Crystal	Symmetry	Case	experimental value	Theory	Result
3R-molybdenum diselenide	R3m, no. 160	2D sheet, N = 5 layers	MoSe2 (3-layer polytype, R3m): optical gap 1.51 eV (nanostructure, 2 layers, photoluminescence)	PBE+D3(BJ)	computed energy gap 0.7 eV
orthorhombic Ba2 Cu1 O3	Immm, no. 71	-	-	SevenNet-l3i5 (machine-learned potential)	volume 18 Å³/atom